Simulation summary

crystal & space group & system & method & calculated bandgap [eV] & lab value \\
\hline
rhombohedral Ag$_2$AuIrLu$_4$ & R-3m & -1.2% strain applied along the [0001] axis & DFT-PBEsol & 0.00 & - \\
cubic Ge$_2$HfTiO$_6$ & Fm-3m & - & DFT-r2SCAN & 2.05 & - \\
Mg2SnSiO6 & R3 & +3% uniaxial strain along [0001] & HSE06@PBE & 5.31 & - \\
triclinic NbLiOH$_3$ & P-1 & - & RPBE & 0.00 & - \\
tetragonal InY$_2$N$_3$ & I4/mmm & - & PBE0@PBE & 2.60 & - \\
cubic LiF & Fm-3m & - & HSE06@PBE & 11.47 & band gap = 13.7 eV (single crystal, optical absorption) \\
CsCl-type CsBr & Pm-3m & - & GW (G0W0@PBE) & 6.77 & band gap = 7.3 eV \\
trigonal SnHfS$_4$ & P-3m1 & - & HSE06@PBE & 1.80 & - \\
SnCsBrI$_2$ perovskite & P4/mmm & under biaxial strain of +1.5% in the (001) plane, other dimensions fixed & LAK & 0.67 & unstrained SnCsBrI2 (phase not stated): optical gap = 1.37 eV (Tauc plot) \\
trigonal AlGa$_5$N$_5$P & P3m1 & at p = 4 GPa & PBEsol+D3(BJ) & 0.00 & - \\
MoTe$_2$ & - & 2D form, +1.2% uniaxial strain along the shortest lattice vector & DFT-PBE & 0.98 & - \\
tetragonal NbRb$_3$O$_8$ & I-42m & - & r2SCAN+D3(BJ) & 3.33 & - \\